DFT results

We ran PET-OMat-S (machine-learned potential) on GaTi2N in R-3m and found that its formation energy is -1.20 eV/atom.
When TiNiAl in P63/mmc is calculated with MACE-MPA-0 (machine-learned potential) (remark: without LO-TO splitting), the highest zone-center phonon is 320 cm-1.
When InB3PSb3 in Pmm2 is calculated with HSE06 (remark: without LO-TO splitting), the highest zone-center phonon is 702 cm-1.
We ran HSE06 on Bi2O2Te in I4/mmm and found that its volume is 20.1 Å³/atom.
When Ge3S2Se in C2/c is calculated with r2SCAN, the lowest optical phonon at the zone centre (negative if imaginary) is -128.8 cm⁻¹.
We ran HSE06 on Mg4TeSe3 in Pm-3m (-2% isotropic strain within the (111) plane) and found that its theoretical smallest direct gap is 1.929 eV, its energy relative to the unstrained cell is 7.455 meV/atom and its mean in-plane stress, positive in tension is -2.806 GPa.
We ran DD-RSH-CAM on SrTa2O6 in C2/m and found that its theoretical band gap is 7.58 eV. Experiment gives SrTa2O6 (Pnma) a band gap of 4.4 eV (powder, diffuse-reflection absorption spectroscopy).
We ran HSE06+BSE on gamma-H4NBr in P4/nmm (+1.5% axial strain along [100] at fixed cross-section) and found that its binding energy of the lowest direct exciton is 0.583 eV, its energy of the lowest bright exciton is 5.016 eV and its refractive index at 589 nm with excitons is 1.858. When unstrained H4NBr (solid, Pm-3m) is measured, the refractive index is 1.672 (extrapolated to infinite wavelength).
We ran HISS on Mn6Zn2CN in Fm-3m and found that its volume is 13.7 Å³/atom.
When In2ScN3 in Imm2 is calculated with PBEsol (remark: doubtful), the static dielectric constant is 12.6.
When CdCN2 in R-3m (+1% isotropic strain within the (0001) plane) is calculated with r2SCAN, the static dielectric constant is 11.4.
We ran r2SCAN on V2TaSi6 in C222 and found that its lattice constant a is 4.652 Å, its lattice constant b is 7.982 Å, its lattice constant c is 6.402 Å, its density is 6.306 g/cm³ and its mean distance to the nearest neighbour is 2.488 Å.
When chalcopyrite SnZnP2 in I-42d ((100) plane strained biaxially by +2.4%, remaining dimensions unchanged) is calculated with r2SCAN, the mean distance to the nearest neighbour is 2.457 Å, the shortest distance from Sn to its first shell of neighbours is 2.555 Å and the longest distance from Sn to its first shell of neighbours is 2.556 Å.
We ran MACE-MPA-0 (machine-learned potential) on MoHf2 in Cmcm (+2% axial strain along [010] at fixed cross-section) (remark: without LO-TO splitting) and found that its highest zone-center phonon is 146 cm-1.
When WIrO4 in I41md is calculated with SOGGA, the density of states within about 0.4 eV of the Fermi level is 0.473 states/eV per atom and the largest spin moment on one atom is 0.000 μB.
When YGa4ScN6 in P3m1 is calculated with DD-PBE0, the theoretical band gap is 3.13 eV.
When Zn4Au2Pt3Rh3 in I4/mmm (under uniaxial strain of -1.6% in the [001] direction) is calculated with r2SCAN, the mean transverse strain is 0.755 %.
When CuNa4KO2Se in P4/mmm (under uniaxial strain of +1.5% in the [001] direction) is calculated with PBEsol, the energy relative to the unstrained cell is 1.113 meV/atom and the uniaxial stress, positive in tension is 1.123 GPa.
We ran GW (G₀W₀@HSE06) on Ga2In4P3As3 in P3m1 and found that its theoretical smallest direct gap is 0.989 eV.
When In2Zn2MgSe6 in P1 is calculated with PBEsol, the bulk modulus is 38 GPa.
When Cs3H2F in Immm (-0.75% biaxial strain in the (001) plane) is calculated with r2SCAN (remark: without LO-TO splitting), the highest zone-center phonon is 614 cm-1.
When wurtz-stannite ZnAg2SiS4 is calculated with B1WC, the theoretical smallest direct gap is 2.457 eV. When ZnAg2SiS4 (Pc) is measured, the optical gap is 3.28 eV (at an unstated temperature, by diffuse reflectance spectroscopy).
When TbNaO2 in I41/amd (-1% isotropic strain within the (001) plane) is calculated with r2SCAN, the lowest optical phonon at the zone centre (negative if imaginary) is 67.83 cm⁻¹.
We ran HSE06 on TiCs2Br5I in I4mm (-1% isotropic strain within the (110) plane) and found that its volume is 37.9 Å³/atom.